Computed values

DFT-LDA run on magnesium zinc oxide (Mg2ZnO3) (space group P-3m1), neutral vacant oxygen site (next to 6 Mg), biaxial ε∥ = +1.2% in (0001) ({111} in cubic indices), 24 atoms/cell finished: average outward relaxation of the first-neighbor shell around the defect = 0.016 angstrom, maximum host-atom displacement = 0.016 angstrom
PBE+D3(BJ) run on TiSeTe (space group P3m1), 2D slab, layer count 2 finished: mean nearest-neighbour distance = 2.609 angstrom, thickness t measured between outermost atomic centres = 9.575 angstrom, average layer-to-layer distance = 6.260 angstrom
PET-OMAD-S (machine-learned potential) run on hexagonal-diamond Ge (space group P63/mmc), (10-11) face, H-passivated thin film, t = 17.1 Å finished: γ (relative to bulk and molecular H2) = 0.343 J/m2
r2SCAN meta-GGA run on indium gallium aluminum oxide (InGaAl2O6) (space group R3) finished: ΔEf = -2.57 eV atom⁻¹
GGA-PBEsol run on lithium calcium hydride (LiCaH3) (space group Pm-3m) finished: hole effective mass (harmonic mean over directions) = 0.252 mₑ, maximum zone-centre phonon frequency ω_max of the modelled cell = 1380 1/cm
GGA-PBEsol run on PbCdSSe (space group R3m), (11-20) face, d_slab = 10.4 Å finished: mean nearest-neighbour distance = 2.599 angstrom, z_max − z_min of the slab's atomic positions = 8.749 angstrom, shortest nearest-neighbor distance = 2.477 angstrom
r2SCAN meta-GGA run on ordered Sn0.75Si0.25O2 (space group Cmmm), neutral vacant oxygen site (next to 1 Si), 24-atom cell, μi = μi(pure element) (remark: doubtful: it includes the strain energy of another functional's geometry) finished: E_form = 4.26 eV
optB88-vdW run on Al3InSb2Bi2 (space group Fmm2) finished: DOS within ~0.4 eV of EF = 0.264 states/eV per atom
GGA-PBEsol run on AlGaI6O18 (space group P3) (remark: doubtful) finished: hole effective mass (harmonic mean over directions) = 4.635 mₑ
GFN1-xTB (tight binding) run on Si4Ge3C (space group P-43m) finished: V/N = 19.5 Å^3/atom
GGA-PBE run on Nb2CTe (space group Imm2), (100) face, d_slab = 9.6 Å finished: surface energy per unit area = 0.75 J/m2
GGA-PBEsol run on intermetallic Fe4CoPtNi2 (space group P4/mmm), gallium substitutional on nickel (next to 8 Fe and 4 Pt), 1 out of 8 finished: ΔE_sub = -0.57 eV
HSE06 hybrid DFT run on MoSSe (space group P-6m2) finished: calculated widest gap in the density of states around EF = 1.176 eV, calculated electronic gap between occupied and empty levels = 1.176 eV [experiment: MoSSe (P3m1): optical gap = 1.78 eV (film, 1 layer, 0 K, photoluminescence of the neutral exciton)]
GGA-PBE run on copper indium oxide (CuIn5O8) (space group F-43m) finished: length of lattice vector a = 9.176 angstrom
HSE06 hybrid DFT run on Hf3S5Se (space group P3m1) finished: calculated widest gap in the density of states around EF = 1.317 eV, calculated electronic gap between occupied and empty levels = 1.317 eV [experiment: Hf3S5Se (alloy, P-3m1): band gap = 1.73 eV (300 K, optical absorption edge)]
GGA-PBEsol run on w-InN, (10-10) face, d_slab = 9.2 Å finished: surface energy per unit area = 1.34 J/m2
r2SCAN meta-GGA run on tin silicide (SnSi2) (space group Cm), carbon substitutional on tin (site 1 of 4), 12.5% C-doped finished: length of lattice vector a = 17.44 angstrom, b-axis length = 4.027 angstrom, c-axis length = 8.077 angstrom, average of the 4 shortest interatomic distances from the doping site = 2.133 angstrom, volume change per atom = -6.761 %
SCAN run on ordered Ag2Se0.5Te0.5 (space group Pc), (010) face, d_slab = 8.7 Å finished: conduction band minimum below the vacuum level = 4.27 eV
GGA-PBEsol run on rock salt NaF finished: bulk elastic modulus = 50 GPa [experiment: bulk modulus = 46.5 GPa (ultrasonic)]
GGA-PBEsol run on yttrium scandium gallium nitride (Y2ScGaN4) (space group Cm), (010) face, d_slab = 8.1 Å finished: mean nearest-neighbour distance = 2.065 angstrom, z_max − z_min of the slab's atomic positions = 6.596 angstrom, shortest nearest-neighbor distance = 1.856 angstrom
PBE0@PBE run on ordered Mg0.5Zn0.5O (space group I41/amd), (001) face, d_slab = 10.6 Å finished: conduction band minimum below the vacuum level = 2.39 eV
HSE06 hybrid DFT run on ordered Sn0.5Ge0.5O2 (space group P2/c), (001) face, d_slab = 10.1 Å finished: calculated minimum direct band gap = 2.231 eV
DFT-LDA run on In (space group I4/mmm), (001) face, d_slab = 9.0 Å (remark: doubtful: it includes the strain energy of another functional's geometry) finished: surface energy per unit area = 0.57 J/m2 [experiment: In (I4/mmm): mean surface energy = 0.6 J/m²]
GGA-PBEsol run on ordered In0.125Ga0.875Se, 2D slab finished: electron effective mass = 0.16 mₑ
r2SCAN+D3(BJ) run on lithium aluminum gallium carbide (Li4AlGa3C4) (space group P-43m) finished: electron effective mass = 0.34 mₑ
GGA-PBE run on 1T-PtTe2, (11-20) face, d_slab = 8.1 Å finished: surface energy per unit area = 0.68 J/m2
GGA-PBEsol run on intermetallic Zr2Rh4AlPb (space group R-3m), scandium substitutional on zirconium, 1 out of 8 finished: DOS within ~0.4 eV of EF = 0.605 states/eV per atom
HSE06 hybrid DFT run on Hf2ZrSnSe8, sheet (remark: doubtful: it includes the strain energy of another functional's geometry) finished: mixing energy relative to isostructural HfZrSe4 and HfSnSe4 sheets = 16.07 meV/atom
GGA-PBE run on InAl4P3As2 (space group Cm), neutral P vacancy (next to 3 Al and 1 In), 30-atom cell (remark: doubtful) finished: net spin magnetization integrated over the cell = 0.334 μB, largest atomic spin magnetic moment = 0.023 μB
r2SCAN meta-GGA run on cadmium chloride (CdCl2) (space group R-3m), 2D slab, layer count 2 (remark: doubtful) finished: hole effective mass (harmonic mean over directions) = 1.120 mₑ
PBE+D3(BJ) run on BiScSTe2 (space group R3m), 2D slab, 1 layer thick (remark: doubtful) finished: ionization potential (IP) = 5.74 eV
rSCAN run on platinum sulfide (PtS2), 2D slab finished: ionization potential (IP) = 6.68 eV